Computed values

[PET-MAD, by classical dynamics] cubic Ba2ZrSnO6 in No. 225, element: O, temperature: 1200, vacancies: 2: activation energy of oxygen self-diffusion with 2% vacancies on the oxygen sublattice from molecular dynamics with a universal machine-learning interatomic potential = 1.36 eV
[r²SCAN] monoclinic KPt2P2 in No. 12, (1 1 1)-oriented surface: work function φ = 4.05 eV
[r²SCAN] PtGa in P213: magnetization M = 0.00 μB/atom
[r²SCAN] tetragonal BaHf2Pd2 in No. 139, (0 0 1)-oriented surface: γ_surf = 0.37 J m-2
[our DFT code (PBE, 216 sites)] VV⁰ defect in cubic SiC with two tin atoms in back positions: zero-field splitting D = 944.3 MHz, ¹³C isotropic hyperfine constant a at the C1 site = 78.4 MHz, ¹³C dipolar hyperfine coupling b at C1 = 19.3 MHz
[r2SCAN+U, scaled to measurement] Li2MgSiO4 in P21/c: E_em(Mn²⁺) from r²SCAN+U = 2.36 eV
[HSE06] DyAsO4 in I41/amd (remark: 4f levels left out): calculated minimum direct energy gap = 6.08 eV
[HSE06, with the vacuum from r2SCAN+rVV10] orthorhombic TlZnAsS3 in No. 64, (0 0 1)-oriented surface: ionization energy (HSE06) = 5.13 eV, EA (HSE06, most stable surface) = 2.55 eV
[r²SCAN] A15 Mo3Ge in No. 223, (1 0 0)-oriented surface: work function φ = 4.34 eV
[PBEsol interface lineup with HSE06 bulk band edges including spin-orbit coupling] Sc3Si5 contact to 3 × 10²⁰ cm⁻³ doped Si with Ca first and 3/3 B in atomic plane 2: electron barrier height = 0.838 eV
[PBEsol ΔSCF, scaled to measurement] orthorhombic Sr3H4(BH4)2 in No. 71: first 4f-to-5d absorption energy E_abs of Ce(III) = 2.07 eV
[r²SCAN] tetragonal NaLaBe4N4 in No. 97: calculated density = 3.82 g/cc, decomposition energy ΔE_d (compound minus competing phases) = 3 meV per atom, cohesive energy = 5.07 eV/atom
[RPBE] tetragonal U2NiC2 in No. 139, (1 1 0)-oriented surface (remark: on (110), nearest to C and Ni): DFT-RPBE N2 dissociation barrier starting from the gas-phase molecule = 1.07 eV, activation barrier E_a for N2(ads) dissociation calculated with the RPBE functional = 1.52 eV, RPBE energy of the N2 dissociation transition state relative to the gas-phase molecule and clean surface = 1.07 eV
[r²SCAN] Co5Ir3P4 in P-4m2: volume per atom = 12.4 Å3/atom
[r2SCAN+rVV10] CuAu-ordered GaAlAs2 in P-4m2: calculated density = 4.53 g/cc, decomposition energy ΔE_d (compound minus competing phases) = 4 meV per atom, cohesive energy = 3.74 eV/atom
[r2SCAN+U] trigonal BiMnSbO6 in No. 149: E_form = -1.69 eV/atom
[band alignment in G0W0 (on r2SCAN's bands)] wurtzite zinc monoselenide in No. 186, (10-10)-oriented surface: ionization energy (G0W0) = 6.89 eV, one-shot GW electron affinity at the most stable facet = 4.05 eV [measured: ZnSe (F-43m): ionisation energy 6.76 eV; ZnSe (cubic, F-43m): electron affinity 4.09 eV]
[HSE06] monoclinic CsTlF2 in No. 11: calculated band gap = 4.70 eV
[r²SCAN] monoclinic lithium tellurate (Li2TeO4) in No. 3: calculated density = 4.50 g/cc, cohesive energy = 4.06 eV/atom [measured: Li2TeO4 (tetragonal, distorted inverse spinel, P4122): density 4.48 g/cm³ (measured density)]
[r²SCAN] Re10Ga11Si9 in P4: calculated density = 11.67 g/cc, decomposition energy ΔE_d (compound minus competing phases) = 38 meV per atom, cohesive energy = 5.22 eV/atom, N(E_F) = 0.15 per eV per atom
[r²SCAN] Zr6Au2O in Fm-3m: calculated density = 9.24 g/cc, decomposition energy ΔE_d (compound minus competing phases) = 140 meV per atom, cohesive energy = 5.70 eV/atom, N(E_F) = 0.84 per eV per atom
[r2SCAN+D4] CdI2-type hafnium(IV) telluride: magnetization M = 0.00 μB/atom
[our DFT code (PBE)] Ta Σ5(210) with B and C: grain boundary energy per unit area = -0.920 J m-2, solute segregation energy = -1.85 eV per solute, embrittling potency ΔE_emb = -1.28 eV per solute
[r2SCAN+rVV10] trigonal K2BaTe2 in No. 164, (01-11)-oriented surface: γ_surf = 0.27 J m-2
[ΔSCF with r2SCAN] hBN with C on B(0,0) B(1,1) N(0,0) and Be on B(1,0) at (+3, +3)% strain: ground-state-to-triplet energy gap = 2.76 eV
[r²SCAN] orthorhombic YScAu in No. 62, (1 0 1)-oriented surface: γ_surf = 1.26 J m-2
[HSE06] hexagonal Ra2Ca2Bi2O in No. 194: calculated band gap = 1.54 eV
[r2SCAN+rVV10] orthorhombic potassium metazirconate (K2ZrO3) in No. 63: volume per atom = 17.6 Å3/atom [measured: K2ZrO3 (Pnma): volume 18.20 Å³/atom (diffraction)]
[r2SCAN+rVV10] tetragonal cesium bisulfide (CsHS) in No. 87: E_form = -0.97 eV/atom [measured: CsHS (Pm-3m): formation enthalpy -263.2 kJ/mol, or -0.9093 eV/atom]
[VASP (PBE, rigid bands)] H|Si1Ge1Si2|H at +3% strain with 15×10¹² electrons per cm²: Stark shift of the band gap = 21 meV, voltage on the gate = 1.96 V, capacitance-equivalent thickness t_CET = 1.78 nm
[r²SCAN] orthorhombic BaBiO2I in No. 63: volume per atom = 25.6 Å3/atom [measured: volume 24.69 Å³/atom (diffraction)]
[VASP (PBE)] ⅔ F + ⅓ N on Si(111) at −1.2% strain: E_graft = -0.233 eV per site, IE = 5.83 eV, electron affinity = 5.37 eV